Calculated properties

At the DFT-r2SCAN level, W₆VTa₄Hf₂ (#8) shows an atomic volume of 17.6 Å³/atom.
According to r2SCAN+rVV10, VTi₂SiP₅ (#31) has an atomic volume of 13.7 Å³/atom.
At the DFT-r2SCAN level, CuWO3 (P-1) shows an atomic volume of 13.4 Å³/atom.
According to r2SCANh, Sc₈MgK₁₀GeS₂₀ (#10) has an atomic volume of 22.8 Å³/atom.
At the DFT-r2SCAN level, SrSn2O5 (C2/c) shows an atomic volume of 14.7 Å³/atom.
At the r2SCAN+U level, MnV2O4 (I41/a) shows an atomic volume of 11.1 Å³/atom. As measured, MnV2O4 (Fd-3m) has a volume of 11.04 Å³/atom (diffraction).
According to DFT-r2SCAN, Mn2NiGe (I4/mmm) has an atomic volume of 13.2 Å³/atom.
At the DFT-r2SCAN level, ZrNiPt (Pnma) shows an atomic volume of 16.4 Å³/atom.
At the r2SCAN+U+rVV10 level, MnRuO₇S (#2) shows an atomic volume of 10.8 Å³/atom.
According to DFT-r2SCAN, Pt₄Fe₃ (#146) has an atomic volume of 14.2 Å³/atom.
At the DFT-r2SCAN level, Ag2OF (Pbam) shows an atomic volume of 14.0 Å³/atom.
According to DFT-r2SCAN, Be₄SiN₄ (#10) has an atomic volume of 7.2 Å³/atom.
At the r2SCAN+rVV10 level, Mo₂Cr₂Te₅ (#2) shows an atomic volume of 24.7 Å³/atom.
At the DFT-r2SCAN level, GaCo₂B (#63) shows an atomic volume of 10.1 Å³/atom.
According to DFT-r2SCAN, Ta9N8 (P-6m2) has an atomic volume of 11.4 Å³/atom.
According to DFT-r2SCAN, AgRu₂Ge (#38) has an atomic volume of 14.6 Å³/atom.
At the DFT-r2SCAN level, Ta₂CaS₆ (#14) (non-spin-polarized) shows an atomic volume of 22.7 Å³/atom.
According to DFT-r2SCAN, MnTi₆Ge (#160) has an atomic volume of 16.0 Å³/atom.
At the DFT-r2SCAN level, In₂CuNiCo₂Sc₂ (#115) shows an atomic volume of 15.5 Å³/atom.
According to r2SCAN+rVV10, Mg2Ti(CN2)N2 (I-4m2) has an atomic volume of 12.8 Å³/atom.
According to DFT-r2SCAN, Cr₄B (#186) has an atomic volume of 11.5 Å³/atom.
At the r2SCAN+U level, SnIn₂NiO₆ (#146) shows an atomic volume of 11.9 Å³/atom.
At the DFT-r2SCAN level, CuIrSi₂ (#11) shows an atomic volume of 14.0 Å³/atom.
According to DFT-r2SCAN, Fe₃Nb₃H (#227) has an atomic volume of 13.1 Å³/atom.